Computed values

DFT-PBEsol predicts that AgAu3Sn4Sb4 (No. 215) has a S-wave velocity of the polycrystalline material of 0.940 km/s and a θ_D from the mean sound velocity of 108.4 K.

r²SCAN+rVV10 predicts that neutral vanadium on the Fe site in VRuFePt (No. 47) (vs. pure elements, 32 atoms/cell) (remark: doubtful: it includes the strain energy of another functional's geometry) has a formation energy of -0.6 eV.

r²SCAN+rVV10 predicts that CaMnGe2O7 (No. 5) has a maximum spin magnetic moment on a single atom of 2.606 μ_B.

DFT-r2SCAN predicts that the (100) facet of ThPt2 (No. 139) (8.3 Å thick film) has a work function φ of 3.9 eV.

DFT-HSE06 predicts that Li6P2Te3Se5 (P1) (remark: doubtful: it includes the strain energy of another functional's geometry) has a mixing enthalpy with respect to Pmn21 Li3PSe4 and Pmn21 Li3PTe4 of 5.839 meV atom⁻¹.

WC gives neutral interstitial Cu (Cu_i) in ordered CdS0.5Te0.5 (No. 31) (vs. pure elements, 32 atoms/cell) (remark: doubtful: it includes the strain energy of another functional's geometry) a formation energy of 1.6 eV.

DFT-PBEsol predicts that Ag5Cu2 (No. 139) (remark: without LO-TO splitting) has a highest-frequency Γ mode without LO–TO splitting of 220 cm^-1.

DFT-r2SCAN gives a neutral vacancy on the Al sublattice (V_Al) in YScPt4Al2 (No. 187) (vs. pure elements, 32 atoms/cell) (remark: doubtful) a formation energy of 2.9 eV.

DFT-r2SCAN gives Au4Cu3Ga (No. 69) a volume per atom of 15 Å³ per atom.

DFT-r2SCAN gives the (010) surface of CdHg2SeTe2 (Cmc21) (11.7 Å film) a surface energy of 0.2 J m-2.

DFT (LDA) predicts that neutral interstitial Li (Li_i) in ordered ZnSe0.8Te0.2 (No. 44) (vs. pure elements, 30 atoms/cell) (remark: doubtful: it includes the strain energy of another functional's geometry) has a formation energy of 0.1 eV.

HSEsol predicts that the (100) surface of InAl4As3Sb2 (C2) (14.1 Å film) has a computed energy gap of 1.0 eV.

LDA+SOC predicts that a neutral Re vacancy in KReO4 (I41/a) (24-atom cell) has a total magnetic moment per cell of 2.999 μ_B, a maximum spin magnetic moment on a single atom of 0.646 μ_B and a maximum magnitude of the site-projected orbital moment of 0.007 μ_B.

r²SCAN+SOC gives Ca2TaPt3Ge4 (No. 21) a density of states within about 0.4 eV of the Fermi energy of 0.382 states/eV per atom.

BLYP gives the (100) facet of CaMnFeSi2 (No. 119) (3.8 Å thick film) (remark: doubtful) a density of states within about 0.2 eV of the Fermi energy of 0.536 states/eV per atom and an electron spin polarization in an energy window around E_F of 18.98 %.

r²SCAN+rVV10 gives Li substituting for Cu in LaCu2Sb2Se2O4 (I4/mmm) (1 in 8) a density of states within about 0.4 eV of the Fermi energy of 0.261 states/eV per atom.

DFT-r2SCAN predicts that the (100) facet of Bi2CuO4 (No. 139) (3.9 Å thick film) has a work function φ of 4.7 eV. In the lab, Bi2CuO4 (P4/ncc) shows a work function of 5.79 eV (film, UPS secondary-electron cutoff).

HISS predicts that neutral Ca on the Ga site (Ca_Ga) (4-fold site) in CaGa2Al (No. 62) (32-atom simulation cell) has a density of states within about 0.4 eV of the Fermi energy of 0.188 states/eV per atom.

MS-B86bl gives the (11-20) facet of VTi3C3N (No. 160) (6.0 Å thick film) (remark: doubtful: it includes the strain energy of another functional's geometry) a surface energy of 3.3 J m-2.

DFT-HSE06 predicts that a neutral vacancy on the Se sublattice (V_Se) (site 4 of 7) in Cs3SnPSe7 (No. 2) (vs. pure elements, 24 atoms/cell) (remark: doubtful: it includes the strain energy of another functional's geometry) has a formation energy of 0.7 eV.

MEAM (force field) predicts that the (110) facet of Co (No. 225) (3.7 Å thick film) has a surface energy of 2.1 J m-2. Experimentally, Co (Fm-3m) has a mean surface energy of 1.95 J/m² (solid-vapour, near melting point).

MACE-MPA-0 (machine-learned potential) gives YbNi2As2 (No. 69) a volume per atom of 16 Å³ per atom.

DFT-HSE06 predicts that the (0001) facet of Cu2Sn3 (No. 167) (7.9 Å thick film) has a computed energy gap of 0.0 eV.

DFT-HSE06 predicts that the (10-10) facet of Sc2HfB6 (No. 191) (18.8 Å thick film) has a computed energy gap of 0.0 eV.

DFT-r2SCAN gives Ir substituting for Cu in L12 AuCu3 (Pm-3m) (1 in 24) a density of states within about 0.4 eV of the Fermi energy of 0.297 states/eV per atom.

DFT (LDA) predicts that Ba2MgBi2 (Cmc21) has a computed energy gap of 0.4 eV.

HISS gives the (010) facet of ZrTi5C6 (No. 12) (13.9 Å thick film) a density of states within about 0.2 eV of the Fermi energy of 0.188 states/eV per atom.

DFT-HSE06 predicts that MnFe4PdNi4 (P4mm) has a density of states within about 0.4 eV of the Fermi energy of 0.439 states/eV per atom, an electron spin polarization in an energy window around E_F of -53.81 % and a maximum spin magnetic moment on a single atom of 4.006 μ_B.

DFT-r2SCAN gives Pb at the Y position (Pb_Y) in YScCS (No. 160) (1 of 13 replaced) a cell parameter a of 3.587 angstrom, a unit-cell edge length c of 18.50 angstrom, a mean dopant-site bond length (CN = 6) of 2.761 angstrom and a ΔV_atom/V_atom of 0.262 %.

DFT-r2SCAN gives a neutral vacancy on the Ga sublattice (V_Ga) (site 3 of 3) in InGa2AlAs4 (No. 25) (vs. pure elements, 32 atoms/cell) a formation energy of 3.8 eV.

PET-OMAD-S (machine-learned potential) gives the (001) facet of Ca5Pd2 (No. 15) (11.3 Å thick film) a surface energy of 0.7 J m-2.

DFT-HSE06 predicts that Nb at the Zr position (Nb_Zr) (site 1 of 2) in ordered Hf0.5Zr0.375Ti0.125 (No. 31) (1 of 12 replaced) has an energy of substitution of 0.6 eV.